Calculated properties

cubic Ti2C(111) slab by r2SCAN+rVV10 => work function 4.68 eV
Gd3AlO6 (Cmc21), ion: H, by: interstitial, directions: 1 by a search for hops corrected in HSE06 (with a learned potential, which alone relaxed some or all structures) (remark: here with no correction for the supercell's size) => migration barrier for interstitial H along the easiest path, by HSE06 0.533 eV
Nb2B(112) slab (I4/mcm) by r2SCAN => surface energy 2.88 J/m²
CuHg2AlSe4 (I-4) by HSE06+D3 => magnetic moment 0.00 μB per atom
Sr5Nb4O15 (P-3c1) by HSE06 => theoretical least direct gap 4.43 eV, theoretical band gap with spin-orbit coupling 4.39 eV; vs experiment: optical gap = 4.04 eV (at an unstated temperature, from the onset of diffuse reflectance, on a powder)
InGeSe3 (P-31m) by HSE06 with spin-orbit coupling => excess of the least direct gap over the band gap by HSE06 with spin-orbit coupling 0.33 eV, narrowing of HSE06's band gap by spin-orbit coupling 0.02 eV
rock-salt SnTe by HSE06 => theoretical band gap 0.24 eV; vs experiment: band gap = 0.3 eV (NaCl type)
Cu2Mg11O13 (C2/m) by r2SCAN => largest atomic moment 0.59 μB, magnetisation 0.00 T, lead of parallel spins over the best other order -65.5 meV per magnetic atom
BiAuTe (C2/m) by r2SCAN+rVV10 => bulk modulus 32 GPa
L12 FePd3, neutral V_Fe center by r2SCAN => change of the net moment by a vacancy -3.64 μB
Sc2Se3 (Fddd), P_i center by the study of a defect (r2SCAN, against HSE06's band edges) => defect's formation energy in mid-gap, under the growth that favours it 2.62 eV, interstitial's formation energy in mid-gap, from its element 2.62 eV
Co2AlSi2 (P-3m1), Cl_i center by r2SCAN (remark: with the framework broken) => binding energy of one added Cl atom -3.05 eV